DFT results

According to PBEsol, bismuth ferrite (R3c) (spin-polarized, FM) has a formation energy of -1.2 eV/atom.
At the PBE+D3 level, T′-lanthanum cuprate (+1.5% uniaxial strain parallel to [100]) shows an energy relative to the unstrained cell of 1.392 meV/atom and a uniaxial stress, positive in tension of 2.128 GPa.
According to PBE, RuAl2 (I4/mmm) has a lowest optical phonon at the zone centre (negative if imaginary) of 244.7 cm⁻¹.
At the PBEsol level, an ultrathin sheet of iron selenide (remark: doubtful: the cells may be in different spin or electronic states, so their differences needn't come from the stated change) shows a mean distance to the nearest neighbour of 2.277 Å, a height between the outermost atoms of 2.764 Å, a lattice constant a of 3.618 Å and a mean distance from the Se site to its 4 nearest neighbours of 2.277 Å.
At the LDA level, ScAlN2 (P4/mmm) (-1% (001) biaxial strain) shows a calculated smallest direct gap of 0.581 eV.
According to rev-vdW-DF2, TaWSe2Te2 (P3m1) has a volume of 24 Å³/atom.
According to PBEsol, La2Ni2In (P4/mbm) (+4.5% shear strain between [110] and [001]) has a calculated band gap of 0.0 eV. Experiment gives unstrained La2Ni2In (P4/mbm) a band gap of 0 eV (a metal, no gap).
At the r2SCAN level, Mg4Hg3O7 (R-3m) (remark: doubtful: it includes the strain energy of another functional's geometry) shows a formation energy of -1.7 eV/atom.
According to PBE, HfTi2N3 (P-3m1) has a formation energy of -1.7 eV/atom.
According to PBEsol, CdZnO2 (P3m1) (-0.75% (0001) biaxial strain) has a volume of 14 Å³/atom.
According to revTPSS, AuInSn2 (P4mm) (+1.5% biaxial strain in the (001) plane) has a calculated band gap of 0.0 eV.
According to PBE+D3(BJ), cuprite cuprous oxide (sheared by +4.5% between the [001] and [110] axes) has an electron effective mass of 0.99 m_e. In experiments on unstrained Cu2O (cuprite, Pn-3m), the electron mass is 1 m_e (single crystal, 1.2 K, magneto-absorption up to 32 T with exciton level fit).
According to r2SCAN, TiNb2CN2 (P3m1) has a density of states within about 0.2 eV of the Fermi level of 0.435 states/eV per atom.
According to PET-OMAD-S (machine-learned potential), BST50 (R3m) has a volume of 12 Å³/atom.
According to PET-MAD-S 1.6 (machine-learned potential), MgSiN2 (P-6m2) has a volume of 13 Å³/atom.
At the HSE06@PBE level, cubic perovskite yttrium orthoaluminate shows a calculated band gap of 4.7 eV.
According to LDA, an ultrathin sheet of tantalum diselenide (remark: without LO-TO splitting) has a highest zone-center phonon of 261 cm-1.
According to WC, zinc-blende HgSe (F-43m) has a longitudinal speed of sound in a polycrystal of 2.956 km/s, a transverse speed of sound in a polycrystal of 1.317 km/s and an elastic Debye temperature of 143.9 K. In the lab, it shows a Debye temperature of 151 K (from elastic constants, 10 MHz pulse-echo elastic constants).
At the PBEsol level, fcc gold shows a volume of 17 Å³/atom. Experimentally, it has a volume of 16.88 Å³/atom (293 K, diffraction).
According to PBE, LaYAl2O6 (R32) has an electron effective mass of 1.28 m_e.
According to WC, iridium monosilicide (Pm-3m) (remark: doubtful: it includes the strain energy of another functional's geometry) has an energy relative to the Pnma structure of 401.4 meV/atom.
According to PBEsol, Cr3WMo2N6 (Cm) (-3% uniaxial strain parallel to [010]) has a longest distance from Mo to its first shell of neighbours of 2.167 Å and a mean transverse strain of 0.730 %.
At the PBE+D3(BJ) level, NbWS4 (Cm) (sheared by +1.8% between the [001] and [010] axes) shows a density of states within about 0.2 eV of the Fermi level of 0.449 states/eV per atom, an energy relative to the unstrained cell of 1.496 meV/atom and a shear stress of 1.493 GPa.
According to WC, AuCu3-type YTl3 (Pm-3m) has a mean Fermi velocity of 7.128 10⁵ m/s.